Calculated properties

TPSS gives Na<sub>5</sub>MnO<sub>4</sub> (space group Pmn2<sub>1</sub>, no. 31) a highest spin moment of any atom of 3.422 μ_B.
r2SCAN+rVV10 predicts that a sheet of MnPSe3 (space group R-3) (1 layer) (remark: not the ground state) has a highest spin moment of any atom of 4.367 μ_B.
LAK gives GdYPt<sub>2</sub>Bi<sub>2</sub> (space group R3m, no. 160) a highest spin moment of any atom of 6.779 μ_B.
PBE+U gives O3-type sodium thiochromite a highest spin moment of any atom of 3.213 μ_B. In the lab, it shows an ordered moment of 2.48 μB (for Cr, powder neutron diffraction).
PBEsol+U gives CdCr2S4 (space group I41/amd) a highest spin moment of any atom of 3.216 μ_B. Experiment gives CdCr2S4 (normal cubic spinel, Fd-3m) an ordered moment of 3 μB (single crystal, for Cr, 2 K, SQUID magnetometry).
rSCAN gives a (0 0 1)-oriented VCr<sub>2</sub>O<sub>6</sub> surface (space group P4<sub>2</sub>/mnm, no. 136) (17.1 Å thick film) a highest spin moment of any atom of 2.435 μ_B.
GGA-PBEsol predicts that manganese(II) chromite (MnCr<sub>2</sub>O<sub>4</sub>) (space group I4<sub>1</sub>md, no. 109) has a highest spin moment of any atom of 4.198 μ_B.
AM05+U gives NaMnO2 (space group P2/c) a highest spin moment of any atom of 3.853 μ_B. Measurements on NaMnO2 (C2/m) find an ordered moment of 2.92 μB (for Mn, neutron powder diffraction).